Computed values

| Formula | Symmetry | System | Method | Result | experiment |
|---|---|---|---|---|---|
| Co1 H5 Li1 Sc1 | P4/nmm | +1.5% biaxial strain parallel to (001) | DFT (PBE) | a 4.579 Å; cell parameter along the c axis 6.539 Å; ρ 2.807 g/cm^3; nearest-neighbor distance averaged over all atoms 1.730 Å; shortest Co–neighbor distance in the first coordination shell 1.555 Å; first-shell Co bond distance (max.) 1.578 Å | - |
| rutile TiO₂ | P4₂/mnm | +1.2% biaxial strain parallel to (100) | GFN1-xTB (tight binding) | elastic strain energy 2.160 meV per atom; mean biaxial stress (tension positive) 3.127 GPa | - |
| In2TeS | Ima2 | +1% uniaxial strain along [100] | DFT (r2SCAN) | first-shell S bond distance (max.) 2.501 Å; mean transverse normal strain -0.272 % | - |
| alpha-SnO | - | - | PBE+D3(BJ) | mean atomic volume 17.5 Å3/atom | volume 17.48 Å³/atom (diffraction) |